DFT results

celestine (SrSO₄) was studied in PET-OMATPES (a learned potential that was trained on r²SCAN), at its own relaxed structure and not DFT's, where its formation energy per atom equals -2.42 eV per atom. Measurements on SrSO4 (Pnma) find a formation enthalpy of -1444 kJ/mol (celestine, 298 K).
EuKPSe₄ in P2₁/m was studied in r2SCAN, where its magnetic moment equals 1.00 μB/atom.
HgCs₂Se₂ in Pbam was studied in vdW-DF3-opt2, where its theoretical bandgap energy equals 1.77 eV. Measurements on it find an optical gap of 3.0 eV (at an unstated temperature, by diffuse reflectance, on a powder).
Within revTPSS, L21 InTiPd₂ is found to have a magnetic moment of 0.00 μB/atom.
α-PtTi was studied in vdW-DF2, where its V/N equals 16.9 Å³/atom. In experiments on PtTi (Pm-3m), the volume is 16.26 Å³/atom (diffraction).
CePO4 in P21/c was studied in PBE0, where its magnetic moment equals 0.17 μB/atom.
Within revPBE+D3, Cu₂SrO₂ in I4₁/amd is found to have a theoretical E_g^dir of 1.72 eV. Experimentally, it has a band gap of 3.3 eV (tetragonal, direct).
Within vdW-DF-cx, W₅B₂₁ in P6₃/m is found to have a formation energy per atom of -0.23 eV per atom.
Au₂LaGe₂ in I4/mmm was studied in r2SCAN, where its formation energy per atom equals -0.65 eV per atom.
Within vdW-DF-cx, LiN₃ in C2/m is found to have a cell parameter a of 5.554 Å, a unit-cell edge length b of 3.303 Å, a unit-cell edge length c of 4.880 Å and a β angle of 104.92 deg. Measurements on it find a = 5.627, b = 3.319, c = 4.979 Å (on the paper's own axes).
Within r2SCAN, zircon (ZrSiO₄) is found to have a unit-cell edge length c of 5.987 Å. In experiments on ZrSiO4 (I41/amd), a = 6.607, c = 6.009 Å (zircon, natural, slightly radiation-damaged, R200 size fraction, X-ray powder diffraction).
full-Heusler FeCo₂Ge was studied in PET-OMATPES (a learned potential that was trained on r²SCAN), at its own relaxed structure and not DFT's, where its V/N equals 11.6 Å³/atom.